Sr2ZrTiO6 (P4/mmm) by r2SCAN+rVV10 (remark: doubtful: it includes the strain energy of another functional's geometry) -> formation enthalpy -3.57 eV per atom
MoSTe, sheet, +2% biaxial strain in its plane by r2SCAN -> calculated lowest direct band-gap energy E$_{dir}$ 1.277 eV
beta-quartz GeO2 (P6222) by HSE06@PBE -> calculated lowest direct band-gap energy E$_{dir}$ 4.910 eV; vs observed: GeO2 (rutile, P42/mnm): band gap = 4.68 eV
LiW6Se8 (R-3) by PBEsol -> volume per atom 19.8 Å³ per atom
Cd$_6$Se$_5$Te (No. 8), +2.25% biaxial strain parallel to (010) by PBEsol -> volume per atom 29.8 Å³ per atom
Ga$_3$AlN$_4$ (No. 6), pressure: 10 GPa by PBEsol -> maximum first-shell bond length around aluminum 1.873 Å, volumetric change -4.591 %
YMn₂SbO₆ (R3) by r2SCAN -> maximum spin magnetic moment on a single atom 4.510 μB
MnZnS2 (P-3m1) by r2SCAN (remark: not the ground state) -> maximum spin magnetic moment on a single atom 4.374 μB
TaNbC2 (R-3m), +2.25% uniaxial strain along [0001], other dimensions held by r2SCAN -> DOS within ~0.2 eV of E$_F$ 0.334 states/eV per atom, average electron speed at the Fermi level 7.567 10⁵ m/s, strain energy E$_s$ 9.719 meV atom⁻¹, σ (uniaxial, tension positive) 12.23 GPa
HfZrTaN$_3$ (No. 156) by PBE -> volume per atom 11.5 Å³ per atom
alpha-quartz SiO$_2$, pressure: 16 GPa by PBEsol -> lattice parameter a 4.463 Å, c-axis length 5.160 Å, theoretical density 3.363 g/cm3, mean nearest-neighbour distance 1.601 Å, distance from silicon to the closest atom in its first coordination shell 1.601 Å, maximum first-shell bond length around silicon 1.614 Å; vs observed: SiO2 (quartz, P3121) at ambient pressure: a = 4.913, c = 5.405 Å (298 K); SiO2 (β-quartz (low-temperature form, trigonal), P3121) at ambient pressure: density = 2.65 g/cm³ (293 K)
In$_6$WO$_{12}$ (No. 148), -0.75% biaxial strain parallel to (0001) by MACE-MPA-0 (machine-learned potential) -> volume per atom 12.8 Å³ per atom; vs observed: unstrained In6WO12 (R-3): volume = 12.19 Å³/atom (diffraction)